{"compound": "HfCoNiSi₂", "space_group": "I4̄m2", "system": "(100) surface, 3.7 Å thick film", "method": "SevenNet-l3i5 (machine-learned potential)", "specific surface energy [J/m²]": 1.85}
{"compound": "ordered W₀.₅Mo₀.₅Te₂", "space_group": "P6̄m2", "system": "point defect Bi(Te) (next to 3 W), substitution level 1/16", "method": "rev-vdW-DF2", "lattice constant a [angstrom]": 3.526, "lattice parameter c [angstrom]": 14.17, "mean distance between the dopant and its 3 nearest neighbours [angstrom]": 2.883, "relative change in mean atomic volume [%]": 0.151}
{"compound": "θ-Al2O3", "space_group": "C2/m", "system": "(001) surface, 22.0 Å film", "method": "GGA-PBE", "ionization potential (IP) [eV]": 6.55}
{"compound": "Mo4S4SeTe3", "space_group": "P3m1", "system": "Br substituting for Te (site 3 of 3), 1 in 9", "method": "DFT-LDA", "calculated E_gap (HOMO-LUMO) [eV]": 0.000}
{"compound": "TiSi", "space_group": "Cmmm", "system": "neutral B interstitial, 32-atom cell", "method": "optB88-vdW", "DOS within ~0.4 eV of E_F [states/eV per atom]": 0.577}
{"compound": "CoFe", "space_group": "C2/m", "system": "neutral point defect V(Fe) (next to 6 Co and 2 Fe), 24-atom simulation cell", "method": "GGA-PBE", "mean outward displacement of first-shell atoms from the defect site [angstrom]": -0.036, "maximum host-atom displacement [angstrom]": 0.063}
{"compound": "Si₆C₅Ge", "space_group": "P1", "system": "point defect N(C) (site 3 of 5), substitution level 1/10", "method": "GGA-PBEsol", "remark": "doubtful: it includes the strain energy of another functional's geometry", "ΔE_sub [eV]": -0.58}
{"compound": "RhPtCu₆", "space_group": "P6̄m2", "system": "neutral point defect V(Cu) (site 2 of 2), 24-atom simulation cell", "method": "GGA-PBEsol", "mean outward displacement of first-shell atoms from the defect site [angstrom]": -0.021, "maximum host-atom displacement [angstrom]": 0.086}
{"compound": "AlSb", "space_group": "F-43m", "system": "(110) surface, 8.7 Å film", "method": "HSE06 hybrid DFT", "electron affinity χ [eV]": 3.98, "experimental value": "electron affinity = 3.6 eV ((110) face, photoelectric threshold minus the band gap)"}
{"compound": "hexagonal MoTe₂", "system": "sheet, 2-layer", "method": "rev-vdW-DF2", "cleavage energy E_cl [J/m²]": 0.37}
{"compound": "Sr2ZrSnO6", "space_group": "P4/mbm", "method": "HSE03", "calculated energy band gap [eV]": 4.02}
{"compound": "ordered InAlSe₁.₅Te₁.₅", "system": "sheet", "method": "AM05", "remark": "doubtful", "electron affinity χ [eV]": 4.97}
{"compound": "Fe₂CoNiB₄", "space_group": "Pm", "system": "point defect Mn(Fe) (site 1 of 2), substitution level 1/8", "method": "r2SCAN meta-GGA", "remark": "doubtful: it includes the strain energy of another functional's geometry", "ΔE_sub [eV]": -0.45}
{"compound": "β-GaN", "system": "point defect Si(Ga), substitution level 1/16", "method": "RPBE", "remark": "doubtful: it includes the strain energy of another functional's geometry", "ΔE_sub [eV]": -0.27}
{"compound": "rutile VO₂", "space_group": "P4₂/mnm", "system": "(100) surface, 9.2 Å thick film", "method": "GGA-PBE", "work function Φ [eV]": 5.75, "experimental value": "VO2 (P21/c): work function = 4.81 eV"}
{"compound": "L10 NiFe", "method": "EAM (force field)", "mean atomic volume [Å^3/atom]": 10.3, "experimental value": "volume = 11.49 Å³/atom (diffraction)"}
{"compound": "SrCdF₄", "space_group": "R3̄m", "system": "(112̄0) surface, 7.9 Å thick film", "method": "HSE06@PBE", "ionization potential (IP) [eV]": 8.37}
{"compound": "BeBr₂", "space_group": "Ibam", "method": "PBE+D3(BJ)", "lattice constant a [angstrom]": 5.503, "lattice constant b [angstrom]": 10.42, "lattice parameter c [angstrom]": 5.501, "experimental value": "a = 5.569, b = 10.405, c = 5.543 Å (diffraction, on the paper's own axes)"}
{"compound": "ordered Zn₀.₅Cd₀.₅O", "space_group": "P4/mmm", "method": "HSE03", "calculated energy band gap [eV]": 0.69}
{"compound": "Cu2Al3", "space_group": "Immm", "system": "neutral Cu vacancy, 35-atom cell, Al-rich", "method": "GGA-PBEsol", "formation energy E_f [eV]": 0.48}
{"compound": "SrAlGe", "space_group": "P6̄m2", "system": "(112̄0) surface, 8.6 Å thick film", "method": "SevenNet-l3i5 (machine-learned potential)", "specific surface energy [J/m²]": 0.64}
{"compound": "MoNbS₄", "space_group": "P6̄m2", "system": "neutral point defect V(Mo), 24-atom simulation cell", "method": "GFN1-xTB (tight binding)", "DOS within ~0.4 eV of E_F [states/eV per atom]": 0.789}
{"compound": "Ta₂Si", "space_group": "I4/mcm", "system": "(101) surface, 7.9 Å thick film", "method": "PET-OMat-S (machine-learned potential)", "specific surface energy [J/m²]": 2.52}
{"compound": "ordered Sn₀.₅Ge₀.₅O₂", "space_group": "P2₁/c", "system": "(001) surface, 5.1 Å thick film", "method": "HSE06@PBE", "electron affinity χ [eV]": 6.17}